Simulation summary

Ti2PtNiAl2 (P-6m2)
functional: PBEsol
V/N: 14.3 Å³ per atom

MgZr2Ti (P4/mmm)
functional: PBEsol
room-temperature resistivity: 40.6 micro-ohm cm

AlGa3S4F4 (P3m1)
functional: r2SCAN+D3(BJ)
softest optical mode frequency at q = 0 (negative if unstable): 71.73 1/cm

In3AlP3Sb (R3m)
functional: SG4
V/N: 26.0 Å³ per atom

Ru2RhCo (P2/m)
functional: r²SCAN
V/N: 12.8 Å³ per atom

VAs2 (C2/m)
functional: r²SCAN
bulk elastic modulus: 130 GPa

Li3UO4 (I4/mmm)
functional: PBEsol
maximum site-projected spin moment: 0.782 μB

Hf2TaNi (P4/mmm)
functional: r²SCAN
lattice parameter a: 3.090 Å
lattice parameter c: 7.502 Å
crystal density: 13.83 g/cm3
mean NN distance: 2.814 Å

BaSr2CaS4 (Cmmm)
functional: MS0
hole eff. mass (directional harmonic avg.): 0.609 m0
Sr3CaS4–Ba3CaS4 mixing energy (Cmmm endmembers as reference): -2.410 meV per atom

CoSn (P6_3/mmc)
functional: SOGGA
V/N: 16.3 Å³ per atom

CoNiAgIr (Pmm2)
functional: MS-B86bl
density of states N(E) averaged over approximately E_F ± 0.2 eV: 0.998 states/eV per atom
average band velocity magnitude at E_F: 2.767 10⁵ m/s
spin polarization near the Fermi level: -37.63 %
maximum site-projected spin moment: 1.993 μB

In4Al2NAs5 (Pm)
functional: r²SCAN
crystal density: 5.186 g/cm3
mean NN distance: 2.400 Å
lattice parameter a: 7.070 Å
cell length b: 4.082 Å
lattice parameter c: 10.01 Å
∠(a, c) of the conventional cell: 90.36 degrees

Pd2B (Pnnm), (100) in-plane biaxial strain of -3.6%, no out-of-plane cell relaxation
functional: SCAN
density of states N(E) averaged over approximately E_F ± 0.2 eV: 0.231 states/eV per atom

antifluorite Mg2Si, -2.4% axial strain in the [001] direction
functional: r²SCAN
V/N: 20.8 Å³ per atom
lab value: unstrained Mg2Si (Fm-3m): volume = 21.22 Å³/atom (diffraction)

CuNbO3 (C2/m), (001) plane strained biaxially by +1%
functional: r²SCAN
remark: without LO-TO splitting
top zone-centre optical mode: 886 1/cm

RuCu2Al (F-43m)
functional: PBEsol
formation energy from the elements: -0.14 eV per atom